Simulation summary

* GaIr₂Hf [I4/mmm], -0.8% equibiaxial strain in (001): r2SCAN+D3(BJ) near-Fermi-level density of states (DOS, window half-width ≈ 0.2 eV) 0.216 states/eV per atom, mean carrier speed at the Fermi energy 9.258 10⁵ m/s, elastic strain energy 2.163 meV atom⁻¹, average in-plane stress (tensile positive) -2.837 GPa
* MoAs₂ [P-6m2]: PBEsol mean atomic volume 18.5 Å3/atom [experiment: MoAs2 (C2): volume 16.77 Å³/atom (diffraction)]